With HSE06, we obtain for ZrRhNiCu in No. 47 (uniaxial strain ∥ [001]: +3%) (remark: without LO-TO splitting) an ω$_{max}$(Γ) of 222 cm^-1.
Calculations on Co$_2$AlSi$_2$ in No. 164 (+3% biaxial strain in (0001), no Poisson relaxation) with HSE06 (remark: without LO-TO splitting) yield an ω$_{max}$(Γ) of 423 cm^-1.
Calculations on Fe2AlSi in P4/mmm (-1.2% biaxial strain in the (100) plane) with MACE-MPA-0 (machine-learned potential) (remark: without LO-TO splitting) yield an ω$_{max}$(Γ) of 355 cm^-1.
Calculations on SiSe$_2$ (silicon diselenide) in No. 72 with rVV10 (remark: doubtful: it relaxed to a cell whose proportions differ from the given one's by over 8%; without LO-TO splitting) yield an ω$_{max}$(Γ) of 470 cm^-1. Measurements on SiSe2 (Ibam) find a highest zone-centre phonon of 515 cm⁻¹ (bulk chain structure of edge-sharing tetrahedra, Raman).
With GGA-PBEsol, we obtain for AgScS2 in P-4m2 (remark: without LO-TO splitting) an ω$_{max}$(Γ) of 345 cm^-1.
Calculations on SrAg$_2$PbS$_4$ in No. 121 (uniaxial strain ∥ [100]: -1.5%) with r²SCAN (remark: without LO-TO splitting) yield an ω$_{max}$(Γ) of 312 cm^-1.
Calculations on HfSe in No. 187 with r²SCAN (remark: without LO-TO splitting) yield an ω$_{max}$(Γ) of 216 cm^-1.
With r²SCAN, we obtain for In$_2$AlGaB$_2$P$_6$ in No. 1 (remark: without LO-TO splitting) an ω$_{max}$(Γ) of 690 cm^-1.
With vdW-DF-cx, we obtain for ScPdP in No. 216 (remark: without LO-TO splitting) an ω$_{max}$(Γ) of 265 cm^-1.
With rVV10, we obtain for AlScZn3S6 in R3m, #160 (remark: without LO-TO splitting) an ω$_{max}$(Γ) of 427 cm^-1.
Calculations on L10 VPt (uniaxial strain ∥ [001]: -1%) with optB88-vdW (remark: without LO-TO splitting) yield an ω$_{max}$(Γ) of 228 cm^-1.
With PET-MAD-S 1.6 (machine-learned potential), we obtain for GeSi7C2 in R3m (-2% biaxial strain in the (0001) plane) (remark: without LO-TO splitting) an ω$_{max}$(Γ) of 771 cm^-1.
With MACE-MPA-0 (machine-learned potential), we obtain for SrSnO3 in Cmcm (remark: without LO-TO splitting) an ω$_{max}$(Γ) of 649 cm^-1.
Calculations on WO$_2$ (tungsten dioxide) in No. 225 with GAM (remark: without LO-TO splitting) yield an ω$_{max}$(Γ) of 511 cm^-1.
Calculations on TiTaW$_2$ in No. 216 with PET-OMAD-S (machine-learned potential) (remark: without LO-TO splitting) yield an ω$_{max}$(Γ) of 260 cm^-1.
Calculations on MgNbPt$_2$ in No. 123 with GGA-PBEsol (remark: without LO-TO splitting) yield an ω$_{max}$(Γ) of 300 cm^-1.
Calculations on In$_2$Ga$_3$P$_4$Sb in No. 160 (-0.8% biaxial strain parallel to (0001)) with SOGGA (remark: without LO-TO splitting) yield an ω$_{max}$(Γ) of 368 cm^-1.
With PET-OMat-S (machine-learned potential), we obtain for HfZr$_4$TiN$_6$ in No. 99 (remark: without LO-TO splitting) an ω$_{max}$(Γ) of 606 cm^-1.
Calculations on Hf2S in P63/mmc (+1.5% biaxial strain in the (0001) plane) with MACE-MPA-0 (machine-learned potential) (remark: without LO-TO splitting) yield an ω$_{max}$(Γ) of 277 cm^-1.
Calculations on LaBr$_2$ (lanthanum dibromide) in No. 160 (+1.2% biaxial strain parallel to (0001)) with HSE06+D3(BJ) (remark: without LO-TO splitting) yield an ω$_{max}$(Γ) of 188 cm^-1.
With PET-OMat-S (machine-learned potential), we obtain for B11 TiAu in No. 129 ([110], [001] shear strain component = +1.12%) (remark: without LO-TO splitting) an ω$_{max}$(Γ) of 276 cm^-1.
With r²SCAN, we obtain for Rb$_2$InBiCl$_6$ in No. 146 (remark: without LO-TO splitting) an ω$_{max}$(Γ) of 244 cm^-1.
With r²SCAN, we obtain for HgGa$_4$Sb$_4$Te in No. 160 (uniaxial strain ∥ [11$\bar{2}$0]: -2%) (remark: doubtful: differences from other cells or methods may come from unequal k-meshes, smearings or other settings; without LO-TO splitting) an ω$_{max}$(Γ) of 223 cm^-1.
With HSE06, we obtain for orthorhombic cadmium stannate (+2.4% biaxial strain parallel to (100)) (remark: without LO-TO splitting) an ω$_{max}$(Γ) of 621 cm^-1.
Calculations on YScSi$_2$ in No. 38 with SevenNet-0 (machine-learned potential) (remark: without LO-TO splitting) yield an ω$_{max}$(Γ) of 330 cm^-1.
Calculations on CsH$_2$As in No. 5 with LDA (remark: without LO-TO splitting) yield an ω$_{max}$(Γ) of 1976 cm^-1.
With MACE-MPA-0 (machine-learned potential), we obtain for LaPdNiP2 in I-4m2 (remark: without LO-TO splitting) an ω$_{max}$(Γ) of 329 cm^-1.
With r²SCAN, we obtain for AgTeO in P1 (remark: without LO-TO splitting) an ω$_{max}$(Γ) of 672 cm^-1.
Calculations on Zn2SnSiO6 in R3 with r²SCAN (remark: without LO-TO splitting) yield an ω$_{max}$(Γ) of 773 cm^-1.
Calculations on TaNb2Cr2Mo in Cmmm (-2.4% biaxial strain in the (010) plane) with GGA-PBEsol (remark: without LO-TO splitting) yield an ω$_{max}$(Γ) of 285 cm^-1.
With SevenNet-0 (machine-learned potential), we obtain for Ta$_4$AlW$_5$ in No. 123 (-1% biaxial strain parallel to (001)) (remark: without LO-TO splitting) an ω$_{max}$(Γ) of 315 cm^-1.
Calculations on Bi$_2$Te$_3$ (bismuth telluride) in No. 11 with WC (remark: without LO-TO splitting) yield an ω$_{max}$(Γ) of 141 cm^-1. Experiment gives Bi2Te3 (tetradymite, R-3m) a highest zone-centre phonon of 134 cm⁻¹ (Raman spectroscopy).